Co2Si (Pnma, No. 62)
functional: r²SCAN
magnetic moment: 0.49 μB per atom

Ni3Cu (I4/mmm, No. 139)
functional: GGA-PBE
magnetic moment: 0.39 μB per atom

MnFe2 (Fmmm), +4.5% shear strain between [001] and [100]
functional: LAK
magnetic moment: 2.83 μB per atom

Sr2MnNbO6 (I4/mmm)
functional: PBE+U
magnetic moment: 0.00 μB per atom

NiAs-type CrTe (P63/mmc, No. 194), shear strain of +1.8% between the [1-100] and [0001] directions
functional: LDA (VWN)
magnetic moment: 1.86 μB per atom
measured: unstrained CrTe (NiAs-type hexagonal, P63/mmc): saturation moment per atom 1.15 μB (2 K, vibrating sample magnetometry)

Nd2AlGaO6 (R-3)
functional: PW91
magnetic moment: 0.60 μB per atom

CoFe (Pm-3m, No. 221), uniaxially strained by +1% along [111]
functional: RPBE
magnetic moment: 2.28 μB per atom
measured: unstrained CoFe (CuZn type, Pm-3m): saturation moment per atom 2.35 μB (0 K, ordered state)

NbW2ReSe8 (P3m1)
functional: LDA
magnetic moment: 0.02 μB per atom